First-principles data

[SevenNet-l3i5 (machine-learned potential)] YRhPO in P4/nmm: volume per atom = 16.4 Å3/atom
[LDA] ScZn2NiB in P4/mmm: volume per atom = 12.8 Å3/atom
[PET-MAD-S 1.6 (machine-learned potential)] Ga₂InPSb₂ in P3m1, trigonal: volume per atom = 27.9 Å3/atom
[PBEsol] Sn2GeSi in C2: volume per atom = 27.4 Å3/atom
[r2SCAN] Y₂CuAgSe₄ (yttrium copper silver selenide) in Cm, monoclinic: volume per atom = 24.7 Å3/atom
[LDA] GaAuSe₂O₈ in C2/m, monoclinic: volume per atom = 14.3 Å3/atom
[SevenNet-l3i5 (machine-learned potential)] Nb₄B₂SnAs in P6̄m2, hexagonal: volume per atom = 15.8 Å3/atom
[PET-OMAD-S (machine-learned potential)] ordered Bi₂S₂.₅Te₀.₅ in C2/m, monoclinic: volume per atom = 30.1 Å3/atom
[MS1] CaZr2Pd2 in I4/mmm: volume per atom = 23.2 Å3/atom
[r2SCAN] Cu₂AgSbSe₄ in I4̄2m, tetragonal: volume per atom = 24.2 Å3/atom
[SOGGA] ScTiMo4 in F-43m: volume per atom = 16.9 Å3/atom
[HSE06] CuGaSe₂ (copper gallium selenide) in P4̄m2, tetragonal: volume per atom = 22.1 Å3/atom; vs experimental value: CuGaSe2 (I-42d): volume 21.76 Å³/atom (293 K, diffraction)